Computed values

[SevenNet-l3i5+D3(BJ) (machine-learned potential)] YLu2F3Br6 [C2/m]: B_0 = 16 GPa
[DFT (LDA)] D022 VAl3: lowest q = 0 optical phonon frequency ν_opt (minus sign if imaginary) = 223.9 cm⁻¹
[DFT (PBEsol)] Mg4Pd3In [P4/mmm], in the Mg4Ag3In lattice: average DOS within approximately ±0.2 eV of the Fermi level = 0.381 states/eV per atom
[DFT (PBEsol)] CdSnS2 [R-3m], in the PbSnS2 lattice: lowest q = 0 optical phonon frequency ν_opt (minus sign if imaginary) = -73.95 cm⁻¹
[evGW0@r2SCAN] CdMgSSe [P-4m2]: calculated minimum direct band gap = 3.221 eV
[MACE-MPA-0 (machine-learned potential)] Heusler TiCo2Sn [Fm-3m] (remark: without LO-TO splitting): highest-frequency Γ mode without LO–TO splitting = 229 cm⁻¹
[DFT (r2SCAN)] Mg2Zn2SSe3 [P3m1], +2% uniaxial strain along [11-20], other dimensions held: average nearest-neighbor distance ⟨d_NN⟩ = 2.469 Å, min. S–1NN distance = 2.440 Å, maximum distance from S to its first-shell neighbors = 2.467 Å
[DD-r2SCANH] KYS2 [R-3m], biaxially strained by -1% in the (11-20) plane: calculated bandgap = 4.1 eV; vs experiment: KYS2 (R-3m): optical gap = 4.01 eV (at room temperature, from photoluminescence excitation spectra, on an Eu-doped single crystal)